Computed values

Crystal & Symmetry & expt. & Method & Mean atomic volume [Å3/atom] \\
\hline
vanadium dioxide & I4/m, No. 87 & VO2 (P21/c): volume = 9.79 Å³/atom (diffraction) & DFT (r2SCAN) & 11.9 \\
BaMg₄SnSb₂ & R3̄m, No. 166 & - & hybrid DFT (HSE06) & 29.9 \\
TlFe₂Te₂ & Cmmm, No. 65 & - & DFT (r2SCAN) & 25.7 \\
HfNb₄Mo & Pmma, No. 51 & - & DFT (r2SCAN) & 18.2 \\
beta-copper(I) thiocyanate & R3m, No. 160 & CuSCN (Pbca): volume = 16.53 Å³/atom (diffraction) & hybrid DFT (HSE06) & 17.9 \\
delafossite CuAlO2 & R-3m & volume = 10.04 Å³/atom (diffraction) & r²SCAN+U & 9.9 \\
Li₂MgGa & P4/nmm, No. 129 & - & DFT (r2SCAN) & 16.9 \\
NaCu₇Ti₂Se₈ & P4̄m2, No. 115 & - & DFT (r2SCAN) & 20.9 \\